Calculated properties

Ce3Ga3Ge2O10S3 (P-62c, hexagonal) / r2SCAN0 / volume 15.5 Å³/atom
Ta2AlC MAX phase (P63/mmc) / r2SCAN+rVV10 / volume 14.2 Å³/atom
K3Ta2AsS11 (Cc, monoclinic) / AM05 / volume 25.9 Å³/atom; vs expt.: volume = 24.22 Å³/atom (100 K, diffraction)
Zr5Pb3 (P63/mcm, hexagonal) / DFT (PBE) / volume 23.9 Å³/atom; vs expt.: volume = 23.04 Å³/atom (diffraction)
CsSbSe2 (P21/c, monoclinic) / HSE06+D3 / volume 33.4 Å³/atom; vs expt.: volume = 35.65 Å³/atom (diffraction)
monazite-type strontium selenate / rVV10 / volume 14.9 Å³/atom; vs expt.: volume = 14.52 Å³/atom (diffraction)
Na2Mg(CO3)2 (R-3) / r2SCAN, at 300 K with vibrations / volume 10.6 Å³/atom; vs expt.: volume = 10.54 Å³/atom (diffraction)
beta-magnesium molybdate / BEEF-vdW / volume 14.1 Å³/atom; vs expt.: volume = 13.23 Å³/atom (293 K, diffraction)
spinel cadmium thiochromite (Fd-3m, cubic) / SCAN / volume 19.3 Å³/atom; vs expt.: volume = 19.05 Å³/atom (diffraction)
GdPdBi (F-43m) / PBE+D3 / volume 24.8 Å³/atom
V (vanadium metal) (Im-3m, cubic) / AM05 / volume 12.9 Å³/atom; vs expt.: volume = 13.86 Å³/atom (diffraction)
CsBi3Se5 (Pnma, orthorhombic) / r2SCAN meta-GGA / volume 33.4 Å³/atom; vs expt.: volume = 32.86 Å³/atom (293 K, diffraction)
K6Yb3P5S20 (C2/c) / r2SCAN+D3 / volume 27.5 Å³/atom
V6O13 (hexavanadium tridecaoxide) (C2/m, monoclinic) / r2SCAN meta-GGA / volume 11.4 Å³/atom; vs expt.: volume = 11.49 Å³/atom (diffraction)
AlV4S8 (F-43m, cubic) / r2SCAN meta-GGA / volume 17.6 Å³/atom
HgIn2Se4 (mercury indium selenide) (I-4, tetragonal) / revPBE+D3 / volume 27.9 Å³/atom; vs expt.: volume = 28.00 Å³/atom (diffraction)
rhombohedral Bi (R-3m) / RPBE / volume 39.2 Å³/atom; vs expt.: volume = 35.38 Å³/atom (diffraction)
L12 Fe3Pt / B3LYP / volume 13.9 Å³/atom; vs expt.: volume = 14.49 Å³/atom (diffraction)
YbTe (ytterbium(II) telluride) (Fm-3m, cubic) / r2SCAN meta-GGA / volume 30.8 Å³/atom; vs expt.: volume = 32.25 Å³/atom (diffraction)
NiB (Cmcm) / PBE+D3 / volume 7.9 Å³/atom; vs expt.: volume = 8.02 Å³/atom (diffraction)
BiMn2O5 (Pbam, orthorhombic) / vdW-DF2 / volume 12.5 Å³/atom; vs expt.: volume = 11.59 Å³/atom (diffraction)
ThO2 (thorium(IV) oxide) (Fm-3m, cubic) / RPBE / volume 15.0 Å³/atom; vs expt.: volume = 14.57 Å³/atom (diffraction)
KNb3O8 (potassium triniobate) (Cmcm, orthorhombic) / r2SCAN+D4 / volume 15.0 Å³/atom; vs expt.: volume = 14.91 Å³/atom (diffraction)
CsErZnSe3 (Cmcm, orthorhombic) / rVV10 / volume 30.1 Å³/atom; vs expt.: volume = 29.45 Å³/atom (153 K, diffraction)
α-BeH2 (Ibam) / PBE+D3 / volume 7.2 Å³/atom; vs expt.: volume = 8.09 Å³/atom (diffraction)
rhombohedral KIO3 (R3m) / B3LYP / volume 19.4 Å³/atom; vs expt.: KIO3 (P1): volume = 17.76 Å³/atom (diffraction)
Ba4Ga4SnSe12 (P-421c, tetragonal) / RPBE / volume 31.9 Å³/atom; vs expt.: volume = 28.69 Å³/atom (153 K, diffraction)
rock-salt vanadium(II) oxide (Fm-3m, cubic) / r2SCAN meta-GGA / volume 9.7 Å³/atom; vs expt.: volume = 8.57 Å³/atom (diffraction)
Pb5S2I6 (C2/m, monoclinic) / DFT (PBE) / volume 39.0 Å³/atom; vs expt.: volume = 35.26 Å³/atom (diffraction)
SrGa2S4 (strontium gallium sulfide) (Fddd, orthorhombic) / revPBE+D3 / volume 22.8 Å³/atom
In2BP3O12 (P63/m) / SCAN / volume 12.5 Å³/atom; vs expt.: volume = 12.42 Å³/atom (293 K, diffraction)
NbBr5 (niobium(V) bromide) (P-1, triclinic) / r2SCANh / volume 33.5 Å³/atom; vs expt.: volume = 30.28 Å³/atom (215 K, diffraction)